DFT results

Task: estimate the HSE06@PBE result for rhombohedral S1 Se5 Sn3 (R3, no. 146) ((0001) in-plane biaxial strain of +1.5%, no out-of-plane cell relaxation).
Answer: calculated min. direct gap 1.308 eV
Experiment gives unstrained S1 Se5 Sn3 (alloy, P-3m1) an optical gap of 1.41 eV (300 K, piezoreflectance).

Task: estimate the BLYP+D3 result for Ga6P3As2Sb (Cm) (+1% biaxial strain in the (010) plane).
Answer: total energy per atom referenced to zero strain 2.083 meV/atom and ⟨σ∥⟩ (tension positive) 1.365 GPa

Q: What does GGA-PBEsol give for B2 LuIr (Pm-3m, no. 221) (ε_biax = +1% in the (001) plane) (remark: doubtful)?
A: The density of states within about 0.2 eV of the Fermi energy is 0.264 states/eV per atom and the ⟨vF⟩ is 2.688 10⁵ m/s.

Q: What does GGA-PBEsol give for trigonal B1 N2 Sc1 (P3m1, no. 156)?
A: The density is 3.496 g cm⁻³, the mean nearest-neighbor separation is 1.685 Å, the a-axis lattice constant is 3.043 Å, the c-axis lattice parameter is 4.963 Å and the mean distance between the scandium site and the 4 closest atoms is 2.003 Å.

Task: estimate the LDA (VWN) result for monoclinic Ag1 Cu5 Sn2 (Pm, no. 6) (+1.5% strain applied along the [100] axis).
Answer: calculated band-gap energy 0.00 eV

Q: What does PBE+D3(BJ) give for monoclinic Mo1 S2 Se2 W1 (Pm, no. 6) ((001) in-plane biaxial strain of +2%, no out-of-plane cell relaxation)?
A: The mean nearest-neighbor separation is 2.460 Å, the minimum first-shell distance around S is 2.418 Å and the maximum distance from S to its first-shell neighbors is 2.423 Å.

Task: estimate the PET-MAD-S 1.6 (machine-learned potential) result for Ag5CuSn2 (Pm).
Answer: frequency of the lowest Γ-point optical mode (negative values denote imaginary frequencies) 61.06 cm⁻¹

Q: What does GGA-PBE give for orthorhombic Ag1 Au1 Hg2 (Pmm2, no. 25)?
A: The density of states at the Fermi level is 0.333 states/eV per atom.

Task: estimate the DFT-LDA result for orthorhombic Cu1 Sn2 Zn3 (Pmm2, no. 25) (ε_biax = +1% in the (100) plane).
Answer: volume per atom 18.3 Å³ per atom

Task: estimate the GGA-PBEsol result for TaNb4N5 (R-3m) (at 4 GPa).
Answer: change in cell volume -1.152 %

Q: What does GGA-PBE give for tetragonal Al1 Cu2 Pt2 (I4/mmm, no. 139)?
A: The density of states within about 0.2 eV of the Fermi energy is 0.217 states/eV per atom.

Task: estimate the non-SCC DFTB+LJ (tight binding) result for 3R-MoS2.
Answer: average electron effective mass 0.90 m0
As measured, MoS2 (P63/mmc) has an electron mass of 0.85 m_e (approximate, electron-doped surface layer, density of order 1e13 cm-2, ARPES).

Task: estimate the r²SCAN result for a 2D sheet of Mo1 S1 Se1 (ε_biax = -1% in plane).
Answer: conduction band minimum below the vacuum level 4.07 eV

Task: estimate the DFT-LDA result for Al1 N1.
Answer: average electron effective mass 0.30 m0

Q: What does rev-vdW-DF2 give for trigonal S3 Se1 Ti1 W1 (P3m1, no. 156) (1.5 GPa)?
A: The a-axis lattice constant is 3.296 Å, the c-axis lattice parameter is 11.71 Å, the density is 6.132 g cm⁻³, the mean nearest-neighbor separation is 2.436 Å, the minimum first-shell distance around S is 2.400 Å and the maximum distance from S to its first-shell neighbors is 2.423 Å.

Q: What does GGA-PBEsol give for cubic Cd1 Co1 Cr1 Fe1 (F-43m, no. 216)?
A: The volume per atom is 13.6 Å³ per atom.

Q: What does GGA-PBE give for Ni6GaAl (P4/mmm) (at 1.5 GPa)?
A: The net magnetization is 0.17 μ_B/atom.

Q: What does GGA-PBEsol give for a 2D sheet of Cu2 S4 W1 (ε_biax = +2% in plane)?
A: The calculated band-gap energy is 1.56 eV.

Q: What does GFN1-xTB (tight binding) give for rhombohedral ordered Ge0.1Si0.9 (R3m, no. 160)?
A: The bulk modulus K is 83 GPa.

Q: What does GGA-PBEsol give for cubic Bi1 O3 Rb1 (Pm-3m, no. 221)?
A: The Voigt-Reuss-Hill Poisson ratio ν_VRH is 0.191, the polycrystalline longitudinal sound velocity is 5.074 km s⁻¹, the isotropic aggregate VS is 3.137 km s⁻¹ and the Debye temperature from elastic constants is 413.8 K.

Q: What does WC give for BaSrAu10 (P6/mmm) (-1.6% uniaxial strain along [0001])?
A: The density of states within about 0.4 eV of the Fermi energy is 0.376 states/eV per atom.

Task: estimate the GGA-PBE result for rock-salt LaS (Fm-3m, no. 225) (ε_biax = +2% in the (001) plane).
Answer: density 5.400 g cm⁻³, mean nearest-neighbor separation 2.925 Å, minimum first-shell distance around La 2.925 Å, maximum distance from La to its first-shell neighbors 2.998 Å and strain component in the direction normal to (001) -0.472 %
In experiments on unstrained LaS (Fm-3m), the density is 5.75 g/cm³ (293 K).

Q: What does SevenNet-l3i5 (machine-learned potential) give for tetragonal Cl1 Cs1 H1 K1 (P4mm, no. 99) (uniaxial [001] strain of +2.4%, laterally clamped)?
A: The total energy per atom referenced to zero strain is 1.122 meV/atom and the uniaxial stress (+ tensile, − compressive) is 0.380 GPa.

Task: estimate the GGA-PBEsol result for trigonal Au3 In1 Sn4 (P-3m1, no. 164) (ε_biax = -0.75% in the (11-20) plane).
Answer: density of states within about 0.4 eV of the Fermi energy 0.411 states/eV per atom, total energy per atom referenced to zero strain 0.593 meV/atom and ⟨σ∥⟩ (tension positive) -0.518 GPa

Task: estimate the mBJ result for K2CaC2O6 (R-3m) (+1.5% biaxial strain in the (0001) plane).
Answer: calculated min. direct gap 6.689 eV

Q: What does GGA-PBEsol give for cubic Ca1 Fe4 Ta1 (F-43m, no. 216)?
A: The volume per atom is 13.6 Å³ per atom.

Task: estimate the GGA-PBEsol result for tetragonal La1 Pd1 Ru1 Sn2 (I-4m2, no. 119) (-0.8% strain applied along the [001] axis).
Answer: volume per atom 21.8 Å³ per atom

Q: What does PET-OMat-S (machine-learned potential) give for hcp Pb?
A: The bulk modulus K is 40 GPa.
As measured, it has a bulk modulus of 46.63 GPa (hcp, high-pressure phase, extrapolated to zero pressure, diamond anvil XRD).

Q: What does AM05 give for hexagonal La2O3 (P-3m1)?
A: The bulk modulus K is 120 GPa.
Measurements on it find a bulk modulus of 113 GPa (A-type hexagonal).

Q: What does r²SCAN give for cubic Cd1 Pd2 (Fd-3m, no. 227)?
A: The density is 10.47 g cm⁻³, the mean nearest-neighbor separation is 2.784 Å, the a-axis lattice constant is 7.446 Å and the mean distance between the cadmium site and the 16 closest atoms is 3.121 Å.

Q: What does TPSS give for trigonal Au1 Li1 Sn2 (P-3m1, no. 164) (-1% strain applied along the [0001] axis)?
A: The volume per atom is 22.5 Å³ per atom.

Task: estimate the r²SCAN result for cubic Cr1 Mo1 O6 Sr2 (Fm-3m, no. 225).
Answer: a-axis lattice constant 7.817 Å, density 5.829 g cm⁻³ and mean nearest-neighbor separation 2.113 Å